As measured, SrFe12O19 (P63/mmc) has a smallest direct gap of 1.7 eV.
Q: What does PBE+U give for strontium ferrite (SrFe₁₂O₁₉) (space group P6₃/mmc)?
A: The calculated band-gap energy is 1.29 eV.

As measured, ZrTe3O8 (Ia-3) has a volume of 15.06 Å³/atom (293 K, diffraction).
Task: estimate the r²SCAN0 result for ZrTe₃O₈ (space group Ia3̄).
Answer: mean atomic volume 15.2 Å3/atom

In experiments on Ag2WO4 (phase not stated), the formation enthalpy is -965.71 kJ/mol.
Task: estimate the GGA-PBEsol result for cubic silver(I) tungstate.
Answer: formation energy from the elements -1.21 eV atom⁻¹

Q: What does HSE06+D3 give for NaV2O5 (space group Pmmn) (remark: in its own antiferromagnetic order)?
A: The magnetization M is 0.00 μB/atom.

Task: estimate the HSEsol result for In₃Lu₅ (space group P6₃/mcm).
Answer: formation energy from the elements -0.46 eV atom⁻¹

In the lab, Mg2Si (Fm-3m) shows a shear modulus of 47.6 GPa (single crystal, isotropic average of measured single-crystal elastic constants), a Young's modulus of 117.7 GPa, a Poisson's ratio of 0.18, a C11 of 121 GPa and a C12 of 22 GPa (single crystal, 298 K, adiabatic).
Q: What does SCAN give for antifluorite magnesium silicide?
A: The aggregate shear modulus is 52.3 GPa, the E (polycrystalline average) is 121 GPa, the isotropic transverse contraction ratio is 0.161, the C11 is 131 GPa, the C12 is 24.1 GPa and the C13 is 24.1 GPa.

As measured, Cs3Bi2Br9 (P-3m1) has a band gap of 2.5 eV.
Q: What does G0W0@PBE give for cesium bismuth bromide (Cs₃Bi₂Br₉) (space group P3̄m1) (on the r2SCAN+rVV10 structure)?
A: The calculated band-gap energy is 3.89 eV.

Measurements on Na3AlF6 (P21/c) find a formation enthalpy of -3301.2 kJ/mol.
Task: estimate the r²SCAN-L result for cryolite (sodium aluminum fluoride).
Answer: formation energy from the elements -3.26 eV atom⁻¹